Computed values

Calculations on Zr2Co2PSb (R3m, no. 160) with PBE yield a unit-cell edge length a of 4.170 Å and a lattice parameter c of 20.56 Å. Calculations on the (11-20) facet of PdInSn (P3m1, no. 156) (3.4 Å thin film) with PBE (remark: doubtful) yield a density of electronic states g(E) within roughly 0.2 eV on either side of the Fermi level of 0.630 states/eV per atom. With PET-OMat-S (machine-learned potential), we obtain for the (10-10) facet of ScGaN2 (R-3m, no. 166) (3.6 Å thin film) an E_surf of 1.50 J/m2. With r2SCAN, we obtain for the neutral Co(Hg) defect in Y3Hf3CoHg2 (Amm2, no. 38) (supercell of 27 atoms) a density of electronic states g(E) within roughly 0.4 eV on either side of the Fermi level of 1.048 states/eV per atom. With SevenNet-l3i5 (machine-learned potential), we obtain for the (001) facet of Co2GeSi (P21, no. 4) (9.0 Å thin film) an E_surf of 1.58 J/m2. Calculations on Si5CGe4 (Imm2) with PBE (remark: doubtful: it includes the strain energy of another functional's geometry) yield a ΔEf of 0.17 eV per atom. With HSE06@PBE, we obtain for Mg6GaAl3O12 (Cm, no. 8) a theoretical electronic band gap of 4.89 eV. With r2SCAN, we obtain for the (110) facet of V2MnFe (P4/mmm, no. 123) (8.0 Å thin film) (remark: doubtful) a WF of 4.65 eV. Calculations on TaMoS4 (P-6m2, no. 187) with rev-vdW-DF2 yield a unit-cell edge length a of 3.246 Å and a lattice parameter c of 12.26 Å. Calculations on the neutral V(Bi) defect in a sheet of BiSbSe3 (20 atoms per supercell, pure elements as reference) with LDA (remark: doubtful: it includes the strain energy of another functional's geometry) yield a formation enthalpy of 3.46 eV. With PBE, we obtain for hcp Os a theoretical electronic band gap of 0.00 eV. Experiment gives Os (P63/mmc) a band gap of 0 eV (a metal, no gap). Calculations on the Sb(As) defect (site 2 of 3) in Ga5P2As3 (R3m, no. 160) (substituted fraction x = 1/12) with PBEsol yield a ΔE_sub of 0.75 eV. Calculations on the neutral V(Mg) defect (6-fold site) in Mg2SiGeO6 (Cm, no. 8) (30 atoms per supercell, pure elements as reference) with MACE-MPA-0 (machine-learned potential) yield a formation enthalpy of 7.54 eV. Calculations on Hf3Ta2WN6 (P-6) with PBE yield a crystal density of 13.54 g/cm^3, an average nearest-neighbour interatomic distance of 2.138 Å, a unit-cell edge length a of 5.278 Å, a lattice parameter c of 5.922 Å, an average bond length from W to its 6 closest atoms of 2.146 Å and an average bond length from Ta to its 6 closest atoms of 2.189 Å. Calculations on the (010) surface of TiMo2 (Fmmm) (11.4 Å film) with PBE yield a density of electronic states g(E) within roughly 0.2 eV on either side of the Fermi level of 1.115 states/eV per atom. With r2SCAN, we obtain for the (110) surface of Hf2TiC3 (I4/mmm) (9.1 Å film) a density of electronic states g(E) within roughly 0.2 eV on either side of the Fermi level of 0.141 states/eV per atom. With PBE, we obtain for the (010) surface of Pt2GeSi (P21/m) (7.3 Å film) an average nearest-neighbour interatomic distance of 2.421 Å, a slab thickness between the outermost nuclei of 5.912 Å and a shortest interatomic contact of 2.374 Å. Calculations on the neutral V(Na) defect in NaTh3 (Pm-3m, no. 221) (supercell of 32 atoms) with PBEsol yield a density of electronic states g(E) within roughly 0.4 eV on either side of the Fermi level of 1.471 states/eV per atom. Calculations on MnAu2 (I4/mmm, no. 139) with PBEsol yield a ΔEf of -0.07 eV per atom. With PBEsol, we obtain for the neutral V(N) defect in willemite-II Si3N4 (I-43d, no. 220) (supercell of 28 atoms) a total spin magnetic moment of the cell of 0.999 μB and a max. atomic spin moment ms of 0.092 μB. With r2SCAN+D3(BJ), we obtain for Ti2ZrS6 (P-3m1, no. 164) a unit-cell edge length a of 3.502 Å and a lattice parameter c of 17.17 Å. Calculations on PbSi5C6 (Cm, no. 8) with r2SCAN yield an average bond length from C to its 4 closest atoms of 1.956 Å. With PBEsol, we obtain for Ag2NiSn (Pmn21, no. 31) (remark: without LO-TO splitting) a top zone-centre optical mode of 192 cm^-1. With HSE06@PBE, we obtain for a sheet of 3R-MoTe2 (R3m) (1 layer) an electron affinity χ of 3.32 eV. Measurements on MoTe2 (P63/mmc) find an electron affinity of 4.14 eV (film, 5.6 nm, UPS valence edge combined with the Tauc gap). With LAK, we obtain for the (11-20) facet of CdHgTe2 (P3m1, no. 156) (6.9 Å thin film) an ionization potential of 5.43 eV. With LDA, we obtain for the neutral In(i) defect in Ti6InAlC2 (P4/mmm, no. 123) (30 atoms per supercell, pure elements as reference) (remark: doubtful: it includes the strain energy of another functional's geometry) a formation enthalpy of 3.68 eV. Calculations on the I(Br) defect (3-fold site) in orthorhombic BaBr2 (Pnma, no. 62) (substituted fraction x = 1/16) with SevenNet-0+D3(BJ) (machine-learned potential) yield a ΔE_sub of 0.48 eV. Calculations on the (001) surface of TaNO (C2/m) (12.8 Å film) with PBEsol yield an E_surf of 1.26 J/m2. With PBE0@PBE, we obtain for the (100) surface of alpha-cristobalite SiO2 (P41212) (10.2 Å film) a theoretical smallest valence-to-conduction band gap at the same k-point of 4.923 eV. In the lab, bulk SiO2 (P42/mnm) shows an optical gap of 8.75 eV (single crystal, 290 K, optical absorption threshold). With HSE06, we obtain for the (110) facet of GaSb (6.6 Å thin film) an electron affinity χ of 4.25 eV. When it is measured, the electron affinity is 4.06 eV (single crystal, (110) face, photoelectric threshold minus gap). Calculations on HfTiO4 (P21, no. 4) with PBE yield a theoretical electronic band gap of 2.68 eV. As measured, HfTiO4 (orthorhombic, Pbcn) has an optical gap of 3.42 eV (nanostructure, nanocrystalline sputtered film, allowed indirect transition, optical transmission). Calculations on the neutral V(Zr) defect (site 1 of 2) in Hf3Zr2S3Se7 (P3m1, no. 156) (supercell of 45 atoms) with r2SCAN+D3(BJ) yield a mean outward displacement of first-shell atoms from the defect site of -0.128 Å and a maximum host-atom displacement of 0.135 Å.